Calculated properties

At the PBEsol level, Rb₃AlGa₂O₆ (#12) shows a crystal density of 5.661 g/cm^3, a ⟨dNN⟩ of 2.190 Å, a lattice parameter a of 5.312 Å, a cell length b of 9.202 Å, a lattice constant c of 6.474 Å and a conventional unit cell angle β of 105.9 deg.
At the PBEsol level, Ag₃NbSeTe₃ (#160) shows a static relative permittivity of 8.
As measured, LiO (P63/mmc) has a volume of 8.37 Å³/atom (diffraction). At the LDA level, LiO (#12) shows a volume of 9 A^3/atom.
At the r2SCAN level, V₃GaO₈ (#8) shows a softest optical mode frequency at q = 0 (negative if unstable) of -110.1 cm⁻¹.
According to PBEsol, Ga₂FeAsS₃ (#8) (remark: not the ground state) has a volume of 22 A^3/atom.
When CaO (Fm-3m) at ambient pressure is measured, the volume is 13.92 Å³/atom (300 K, diffraction). According to HSE06, rock-salt CaO (#225) (at 8 GPa) has a volume of 13 A^3/atom.
At the r2SCAN level, K₂LuInO₄ (#10) (remark: without LO-TO splitting) shows a highest-frequency Γ mode without LO–TO splitting of 520 cm⁻¹.
According to HISS, Zn₃InO₄ (#121) has a DOS within ~0.2 eV of EF of 0.116 states/eV per atom.
At the r2SCAN+rVV10+SOC level, HfPt₄S₁₀ (#12) (remark: doubtful: it includes the strain energy of another functional's geometry) shows a formation energy per atom of -0.8 eV/atom.
According to HSE06, Sn₃Pb₃S₂Se₄ (#5) has a theoretical minimum direct band gap of 0.324 eV.
At the PBEsol level, BaSrCo₃O₅ (#38) shows an aggregate shear-wave velocity VS of 3.051 km/s and an elastic-constant Debye temperature TD of 426.5 K.
At the PET-OMat-S (machine-learned potential) level, ScAu₄Sn (#191) shows a Hill-averaged shear modulus GH of 7.45 GPa, a modulus of elasticity (Hill average) of 21.77 GPa, an elastic tensor component C11 of 131.1 GPa, an elastic tensor component C12 of 126.5 GPa, an elastic tensor component C13 of 65.09 GPa and an elastic tensor component C33 of 100.4 GPa.
According to LDA, TiAuAl (#216) has a softest optical mode frequency at q = 0 (negative if unstable) of 237.3 cm⁻¹.
According to PBEsol, Cd₆SeSTe₄ (#5) (on the lattice of Hg6SeSTe4) has a theoretical Eg of 0.0 eV.
According to HSE06, Zn₂GeSiSb₃As (#1) has a volume of 27 A^3/atom.
At the HSE06 level, In3GaAlN5 (R3m) shows a theoretical Eg of 1.2 eV.
Experimentally, SrSi2 (P4132) has a band gap of 0.04 eV (infrared optical conductivity). According to WC, SrSi₂ (#166) has a theoretical Eg of 0.0 eV.
At the PBEsol level, SrSc₂O₄ (#63) (remark: without LO-TO splitting) shows a highest-frequency Γ mode without LO–TO splitting of 656 cm⁻¹.
At the HSE06 level, Hg₃SnSeTe₃ (#123) shows a formation energy per atom of -0.1 eV/atom.
Measurements on BaTe (Fm-3m) at ambient pressure find a volume of 42.62 Å³/atom (diffraction). According to r2SCAN, BaTe (#221) (at 3 GPa) has a volume of 35 A^3/atom.
According to SevenNet-0 (machine-learned potential), ScZnAg₂ (#99) has a Hill-averaged shear modulus GH of 15.25 GPa, a modulus of elasticity (Hill average) of 43.18 GPa, an elastic tensor component C11 of 93.81 GPa, an elastic tensor component C12 of 81.77 GPa, an elastic tensor component C13 of 79.69 GPa and an elastic tensor component C33 of 100.6 GPa.
According to GFN1-xTB (tight binding), Si₅CGe₄ (#119) (+1.2% shear strain between [110] and [001]) has a theoretical Eg of 0.2 eV.
According to r2SCAN, SrHgSn (#186) has a lattice parameter a of 4.929 Å, a lattice constant c of 8.356 Å, a crystal density of 7.685 g/cm^3, a ⟨dNN⟩ of 3.053 Å, a shortest Sr–X distance (X in the first shell) of 3.321 Å and a longest center-to-vertex distance in the Sr coordination polyhedron of 4.178 Å.
According to PBEsol, CaLaNi₂Si₄ (#38) (at 6 GPa) has a DOS within ~0.2 eV of EF of 0.410 states/eV per atom.